Ag-Au-Sn compound Ag3Au2Sn [C2, No. 5] by AM05 => density of states within about 0.4 eV of the Fermi level 0.260 states/eV per atom, energy of mixing from Au5Sn and Ag5Sn in the R32 structure -30.54 meV/atom
I2Se2Zr [C2/m, No. 12], (001)-plane biaxial strain: -1% by evGW@r²SCAN => calculated smallest direct gap 2.589 eV
tetragonal tungsten trioxide [P4/nmm, No. 129], (100)-plane biaxial strain: -1.2% by MS-PBEl => energy relative to the unstrained cell 3.371 meV/atom, mean in-plane stress, positive in tension -2.860 GPa
Sr2AuSb (strontium gold antimonide) [Amm2, No. 38] by DFT-r2SCAN => lowest optical phonon at the zone centre (negative if imaginary) 52.32 cm⁻¹
Ir-Ag compound Ir2Ag [I4/mmm, No. 139] by DFT-PBEsol => phonon-limited resistivity at 300 K 12 μΩ cm
TaNbC (tantalum niobium carbide) [Cm, No. 8] by PET-OMAD-S (machine-learned potential) => volume 14 Å³/atom
O2P [C2, No. 5] by r²SCAN+D3(BJ) => volume 16 Å³/atom
Ba3O2S7Sc2Zr [C2/m, No. 12] by MACE-MPA-0 (machine-learned potential) => shear modulus (Hill average) 25.48 GPa, Young's modulus (Hill average) 67.09 GPa, highest zone-centre vibration of the computed cell 634.9 cm⁻¹, Poisson's ratio (Hill average) 0.317, longitudinal speed of sound in a polycrystal 4.816 km/s, transverse speed of sound in a polycrystal 2.495 km/s
ZnScZr2 [P4mm] by AM05 => formation energy -0.2 eV/atom
Au3Sn6BiSb2 [C2/m], -0.75% uniaxial strain along [001] by DFT-r2SCAN => lowest optical phonon at the zone centre (negative if imaginary) 41.23 cm⁻¹
ordered Sc0.8In0.2N [Immm, No. 71] by r²SCANh => calculated band gap 1.6 eV
K2SnHfSe4 (potassium tin hafnium selenide) [P2/m, No. 10] by SOGGA => calculated band gap 0.0 eV
C2LiLuO6 [R-3, No. 148], uniaxial [0001] strain of +0.8% by DFT-r2SCAN (remark: without LO-TO splitting) => highest zone-center phonon frequency 1447 cm-1
BrCaO6Rh [P312, No. 149], at the lattice parameters of CaRhO6I by RS-DDH => calculated band gap 1.3 eV
Nb2AgC (niobium silver carbide) [P63/mmc, No. 194] by DFT-r2SCAN => density of states within about 0.2 eV of the Fermi level 0.516 states/eV per atom
Pt-Cd compound Pt5Cd [P4/mmm, No. 123] by HSE12 => calculated band gap 0.0 eV
Zn3HgSe4 [Amm2] by GW (G0W0@HSE06) => calculated band gap 1.9 eV
Sc2ZrN3 (scandium zirconium nitride) [I4/mmm, No. 139] by DFT-HSE06 => volume 11 Å³/atom
CuBiS2 (copper bismuth sulfide) [Pnma, No. 62], at a pressure of 3 GPa by PET-MAD-S 1.6 (machine-learned potential) => volume 21 Å³/atom; vs experiment: CuBiS2 (Pnma) at ambient pressure: volume 21.85 Å³/atom (diffraction)
La2PdCuGe2 [P-6m2], at 1.5 GPa by DFT-PBEsol => density of states within about 0.2 eV of the Fermi level 0.681 states/eV per atom
NaSbTe2 [R3m] by DFT-HSE06 => volume 32 Å³/atom
Sc5Nb2O12 [C2/m] by MACE-MPA-0 (machine-learned potential) => formation energy -3.3 eV/atom
Zr5Ag [P4/mmm] by WC => density of states within about 0.2 eV of the Fermi level 1.127 states/eV per atom
CaMg3 [P63/mmc] by mBEEF => calculated band gap 0.0 eV